Pb(OH)2 [Pna21] | DD-r2SCANH with spin-orbit coupling | DD-r2SCANH minimum direct gap minus fundamental gap 0.00 eV
Rb₃Sb₇ [R3m] | r2SCAN+rVV10 | volumetric mass density 4.50 g/cm³ | signed distance to the hull of all other phases (positive above) 50 meV atom⁻¹ | cohesive energy E_c 2.52 eV per atom
Ti₃P [Pnma] | r2SCAN | average volume per atom 15.5 Å3/atom
Cs₂PbO₃ [Cmc2₁] | PBE | net magnetic moment μ 0.00 μB/atom
Lu2ZnGeO6 [P21/c] | r2SCAN | net magnetic moment μ 0.00 μB/atom
Pd3US4 [Pm-3n] | r2SCAN | modulus of rigidity 35 GPa | E-modulus 95 GPa
Cu₅O₂(SeO₃)₂Cl₂ [P1̄], pH: 7 | a Pourbaix diagram (r2SCAN+rVV10, with tabulated energies of ions and oxides) | energy above the Pourbaix hull at pH = 7 and E = 1.23 V 0.21 eV per atom | atomic fraction lost to dissolution or gas evolution at pH 7 and 1.23 V (excluding O and H) 44 % | Pilling–Bedworth ratio for the O-containing solids formed at pH 7 and 1.23 V 0.5
PbEu3Te4 [Pmmm] | r2SCAN+rVV10 | formation energy -1.59 eV per atom
Fe2OCl4 [C2/m] | r2SCAN | average volume per atom 22.3 Å3/atom
Ni₃SbO₆ [P1] | r2SCAN+U | formation energy -1.32 eV per atom
MgMn₂Fe₃O₈ [Cm] | r2SCAN+U | calculated band-gap energy 0.55 eV
KLi2Eu2H6 [I4/mmm] | r2SCAN | average volume per atom 13.8 Å3/atom